Computed values

formula & space group & system & method & volume per atom [Å3/atom] & experimental value \\
\hline
Cd$_2$SSe & #115 & [100] axis strained uniaxially by +1% & PET-OMat-S (machine-learned potential) & 28.1 & - \\
rock-salt lutetium monosulfide & - & - & DFT (PBE) & 19.4 & volume = 18.82 Å³/atom (diffraction) \\
ZrZnY$_2$O$_6$ & #14 & - & MACE-MPA-0+D3(BJ) (machine-learned potential) & 12.5 & - \\
LaAgPbSb & P4/nmm & - & PET-OMAD-S (machine-learned potential) & 26.0 & - \\